CrVO4-type FePO4, moments aligned ferromagnetically / rSCAN / maximum local spin moment: 4.182 μB [measured: FePO4 (Pnma): ordered moment 4.15 μB (for Fe, at 2 K, by neutron diffraction, on a powder)]
CsCl in Fm-3m, on the lattice of RbCl / GW (G0W0@PBE) / calculated smallest valence-to-conduction band gap at the same k-point: 7.688 eV [measured: unstrained CsCl (CsCl type, Pm-3m): band gap 8.3 eV (mostly low-temperature values)]
zinc-blende CdTe / PBE / volume per atom: 36 Å^3/atom [measured: volume 34.01 Å³/atom (diffraction)]
SnAl2 in Pnnm, No. 58 / PBE (remark: without LO-TO splitting) / highest-frequency Γ mode without LO–TO splitting: 295 1/cm
Si2GeSn in P3m1, No. 156 / r2SCAN / volume per atom: 24 Å^3/atom
MgZnO2 in P3m1, -1% uniaxial strain along [0001] / PBEsol / volume per atom: 12 Å^3/atom
MgZnCl4, 2D form / HSE06 / calculated band gap: 6.3 eV
MnO in P4_2/mmc, No. 131 / LDA (remark: not the ground state) / volume per atom: 10 Å^3/atom [measured: MnO (Fm-3m): volume 11.02 Å³/atom (diffraction)]